Computed values

We ran PET-OMAD-S (machine-learned potential) on bcc Ba and found that its longitudinal speed of sound in a polycrystal is 1.909 km/s, its transverse speed of sound in a polycrystal is 1.170 km/s and its elastic Debye temperature is 99.15 K. Experimentally, it has a longitudinal speed of sound of 2080 m/s, or 2.08 km/s (295 K), a transverse speed of sound of 1.28 km/s and a Debye temperature of 110 K (compiled low-temperature limit).
When ordered CaTe0.75Se0.25 (Pm-3m) is calculated with PBEsol, the longitudinal speed of sound in a polycrystal is 4.264 km/s, the transverse speed of sound in a polycrystal is 2.499 km/s and the elastic Debye temperature is 265.8 K.
When ordered Sn0.25Ge0.125Si0.625 (Amm2) is calculated with LDA, the longitudinal speed of sound in a polycrystal is 5.960 km/s, the transverse speed of sound in a polycrystal is 3.535 km/s and the elastic Debye temperature is 411.1 K.
When Cd6S3TeSe2 (P31m) is calculated with PBE, the longitudinal speed of sound in a polycrystal is 3.620 km/s, the transverse speed of sound in a polycrystal is 1.737 km/s and the elastic Debye temperature is 189.6 K.
We ran PBE on Na3SbSe3S (R3m) and found that its longitudinal speed of sound in a polycrystal is 2.694 km/s, its transverse speed of sound in a polycrystal is 1.309 km/s and its elastic Debye temperature is 146.8 K.
When InP is calculated with PBEsol, the longitudinal speed of sound in a polycrystal is 4.777 km/s, the transverse speed of sound in a polycrystal is 2.591 km/s and the elastic Debye temperature is 292.8 K. In the lab, it shows a longitudinal speed of sound of 4.99 km/s, a transverse speed of sound of 3.1 km/s (zincblende, 300 K) and a Debye temperature of 321 K (zincblende, 300 K).
When Pt (Fm-3m) is calculated with MACE-MPA-0 (machine-learned potential), the longitudinal speed of sound in a polycrystal is 3.913 km/s, the transverse speed of sound in a polycrystal is 1.544 km/s and the elastic Debye temperature is 207.9 K. In the lab, it shows a longitudinal speed of sound of 4.131 km/s (298 K, quasi-isotropic), a transverse speed of sound of 1.7 km/s and a Debye temperature of 230 K (approximate value).
When ZnMg2CdSe4 (P-42m) is calculated with PBE, the longitudinal speed of sound in a polycrystal is 4.129 km/s, the transverse speed of sound in a polycrystal is 2.064 km/s and the elastic Debye temperature is 230.6 K.
When LuN (Fm-3m) is calculated with WC (remark: doubtful), the longitudinal speed of sound in a polycrystal is 5.507 km/s, the transverse speed of sound in a polycrystal is 3.484 km/s and the elastic Debye temperature is 484.3 K.
We ran PBEsol on Th8Cd3Cu (P422) and found that its longitudinal speed of sound in a polycrystal is 3.154 km/s, its transverse speed of sound in a polycrystal is 1.583 km/s and its elastic Debye temperature is 175.5 K.
We ran PET-MAD-S 1.6 (machine-learned potential) on ScKRb2H6 (Fm-3m) and found that its longitudinal speed of sound in a polycrystal is 4.271 km/s, its transverse speed of sound in a polycrystal is 2.662 km/s and its elastic Debye temperature is 330.3 K.
We ran PBEsol on Al4GaInN6 (Cm) and found that its longitudinal speed of sound in a polycrystal is 8.346 km/s, its transverse speed of sound in a polycrystal is 4.675 km/s and its elastic Debye temperature is 688.9 K.